DFT results

Experiment gives PbF2 (Fm-3m) a formation enthalpy of -675.99 kJ/mol (beta, 298.15 K). When fluorite-type lead(II) fluoride is calculated with revPBE, the ΔEf is -2.28 eV atom⁻¹.

We ran r2SCAN0 on rock salt cesium fluoride (on the r2SCAN structure) and found that its theoretical smallest direct gap is 8.57 eV.

In the lab, PbFe12O19 (P63/mmc) shows a = 5.877, c = 23.02 Å (M-type hexagonal ferrite). When PbFe12O19 [P63/mmc] is calculated with B3LYP, the cell parameter a is 5.926 Å and the cell parameter along the c axis is 23.299 Å.

As measured, La2MgTiO6 (P21/c) has a = 5.564 Å (powder XRD, on the paper's own axes). We ran RPBE on monoclinic La₂MgTiO₆ (lanthanum magnesium titanate) [#14] and found that its cell parameter a is 5.625 Å, its lattice parameter b is 5.721 Å, its cell parameter along the c axis is 9.770 Å and its interaxial angle β is 125.05 °.